CoRuNiSi6 in P3m1 was studied in MACE-MPA-0 (machine-learned potential), where its average volume per atom equals 14 Å³ per atom.

Within GGA-PBEsol, rock-salt titanium carbide is found to have an average volume per atom of 10 Å³ per atom. As measured, it has a volume of 10.13 Å³/atom (diffraction).

Within GGA-PBE, tetragonal La2CoO4 in I4/mmm (+2% biaxial strain in the (110) plane, other dimensions held) is found to have a density of states N(E) averaged over approximately E_F ± 0.2 eV of 0.466 states/eV per atom, a spin polarization near the Fermi level of -66.39 %, a maximum local spin moment of 1.823 μ_B, an E_strained − E_unstrained of 9.701 meV per atom and a mean in-plane stress σ_∥ (positive = tensile) of 5.302 GPa. In experiments on unstrained La2CoO4 (Cmce), the ordered moment is 2.9 μB (for Co).

Within GLLB-SC, TiRuO3 in R3c (at 7.5 GPa) is found to have a theoretical energy band gap of 1.2 eV.

Mg2AsH in R-3m (at 10 GPa) was studied in AM05 (remark: doubtful), where its density of states N(E) averaged over approximately E_F ± 0.2 eV equals 0.037 states/eV per atom.

Within DFT-LDA, Sn3Ge6Si in R3m (+1% biaxial strain in the (0001) plane) is found to have a theoretical energy band gap of 0.0 eV.

Within DFT-LDA, HfSSe in P2/m (+3% biaxial strain in the (100) plane) is found to have an average volume per atom of 23 Å³ per atom.

Within PBE+D3(BJ), WMoS2Te2 in Pm (-1.6% uniaxial strain along [010]) is found to have a maximum distance from W to its first-shell neighbors of 2.936 Å and an average Poisson strain of 0.556 %.

Within HSE06 hybrid DFT, Sr2TiSnO6 in Fm-3m (at 1.5 GPa) is found to have a theoretical minimum direct band gap of 4.763 eV.

Nb2AlC in P6_3/mmc (on the lattice of Zr2AlC) was studied in DFT-LDA, where its density of states N(E) averaged over approximately E_F ± 0.2 eV equals 0.505 states/eV per atom.

Hf2ZrSnO8 in Cmmm (at 3 GPa) was studied in GGA-PBE, where its average volume per atom equals 13 Å³ per atom.

TiAgAl2 in P4/mmm (at 3 GPa) was studied in GGA-PBE (remark: without LO-TO splitting), where its highest optical phonon frequency at Γ equals 337 cm^-1.

Within GGA-PBE, HgZnSTe in Pmm2 (-0.8% biaxial strain in the (001) plane) is found to have an E_strained − E_unstrained of 0.648 meV per atom and a mean in-plane stress σ_∥ (positive = tensile) of -0.428 GPa.

LiBiHf2O6 in I-42m (at 4 GPa) was studied in GGA-PBEsol, where its (V − V_0)/V_0 equals -2.418 %.

Pb2TiSnO6 in P4mm (+1% uniaxial strain along [110]) was studied in rVV10, where its E_strained − E_unstrained equals 0.593 meV per atom and its stress along the uniaxial loading direction (positive for tension) equals 1.180 GPa.

Nb2Cu in P4/mmm was studied in PW91, where its heat of formation equals 0.7 eV/atom.

Within r2SCAN0, rutile FeF2 in P42/mnm (+1% uniaxial strain along [001], other dimensions held) is found to have a theoretical energy band gap of 4.7 eV.

sodium zinc antimonide (NaZnSb) in P4/nmm was studied in GGA-PBEsol, where its average volume per atom equals 24 Å³ per atom. Experiment gives it a volume of 24.61 Å³/atom (diffraction).

Within DFT-LDA, VSnS4 in P-3m1 is found to have a magnetic moment of 0.2 μB per atom.

Pb3Bi2 in P-3m1 was studied in GGA-PBE, where its average volume per atom equals 37 Å³ per atom.

Within GGA-PBEsol, In2Ga3AlN6 in Cm (-0.75% biaxial strain in the (100) plane) is found to have an E_strained − E_unstrained of 1.659 meV per atom and a mean in-plane stress σ_∥ (positive = tensile) of -2.711 GPa.

AlB2-type vanadium diboride (-0.8% uniaxial strain along [1-100]) was studied in GGA-PBEsol, where its lowest ω_opt(Γ) (< 0 if imaginary) equals 481.4 cm^-1.

TaNbCN in P3m1 was studied in PET-MAD-S 1.6 (machine-learned potential) (remark: without LO-TO splitting), where its highest optical phonon frequency at Γ equals 705 cm^-1.

Sc3GaSi in Pm-3m was studied in GGA-PBE, where its longitudinal wave velocity of the polycrystalline aggregate equals 5.954 km/s, its transverse elastic wave velocity in the polycrystal equals 3.533 km/s and its elastic-constant Debye temperature T_D equals 401.1 K.

Na3As-type lithium phosphide was studied in GGA-PBE, where its theoretical energy band gap equals 0.7 eV.

ReFePdNi5 in P4/mmm was studied in GGA-PBEsol, where its average volume per atom equals 12 Å³ per atom.

Zn2SSe in P3m1 (+2.25% biaxial strain in the (0001) plane, other dimensions held) was studied in Stillinger-Weber (force field), where its E_strained − E_unstrained equals 11.88 meV per atom and its mean in-plane stress σ_∥ (positive = tensile) equals 3.786 GPa.

LiSr2LaTi4O12 in I4/mmm was studied in SevenNet-l3i5 (machine-learned potential), where its average volume per atom equals 12 Å³ per atom.

Pd4PtGe in P-6m2 was studied in r2SCAN meta-GGA, where its average volume per atom equals 15 Å³ per atom.

Within GGA-PBEsol, AlBNAs in Pmm2 is found to have an average volume per atom of 12 Å³ per atom.

Sn2GeSi5 in Pm was studied in optB86b-vdW (remark: doubtful: it includes the strain energy of another functional's geometry), where its heat of formation equals 0.1 eV/atom.

Within r2SCAN+SOC, YLu2AlN4 in R3m (remark: doubtful: it includes the strain energy of another functional's geometry) is found to have a heat of formation of -1.7 eV/atom.